Computed values

| crystal | space group | lab value | theory | remark | ω_max(Γ) [1/cm] |
|---|---|---|---|---|---|
| ErPO₄ | No. 141 | highest zone-centre phonon = 1058 cm⁻¹ (295 K, micro-Raman) | optB86b-vdW | without LO-TO splitting | 1033 |
| 2H-AlN | - | AlN (F-43m): highest zone-centre phonon = 646 cm⁻¹ (film, infrared spectroscopic ellipsometry) | rVV10 | without LO-TO splitting | 707 |